r²SCAN+rVV10 run on Li5Cl4Br [I4/mmm] finished: average volume per atom = 17 Å³ per atom
SevenNet-l3i5 (machine-learned potential) run on double perovskite Cs2CuBiCl6, at 2 GPa finished: average volume per atom = 28 Å³ per atom
r2SCAN run on Ag2TiMoO6 [P4/mmm] finished: average volume per atom = 12 Å³ per atom
PBEsol run on Ta2Nb2WSi5 [No. 166] finished: average volume per atom = 16 Å³ per atom
PBEsol run on Cs2ClBr [No. 123] finished: average volume per atom = 36 Å³ per atom
MACE-MPA-0 (machine-learned potential) run on Cs2LiInCl6 [No. 123] (remark: doubtful: it relaxed to a cell whose proportions differ from the given one's by over 8%) finished: average volume per atom = 32 Å³ per atom [experimental value: Cs2LiInCl6 (R-3m): volume = 28.02 Å³/atom (diffraction)]
PET-OMat-S+D3(BJ) (machine-learned potential) run on HfCl4 [No. 13] finished: average volume per atom = 27 Å³ per atom [experimental value: volume = 27.35 Å³/atom (diffraction)]
LDA run on In2Ga3As5 [R3m] finished: average volume per atom = 24 Å³ per atom
PBE run on SnZrGe2Si2N8 [No. 6], -1.5% biaxial strain in the (010) plane finished: average volume per atom = 13 Å³ per atom
PBE run on NiS3 [No. 47] finished: average volume per atom = 15 Å³ per atom
PBEsol run on Cu4BiAs3S4 [Pm], -0.8% biaxial strain in the (001) plane finished: average volume per atom = 20 Å³ per atom
PBEsol run on TaWSi4 [No. 65], -0.75% uniaxial strain along [001] finished: average volume per atom = 14 Å³ per atom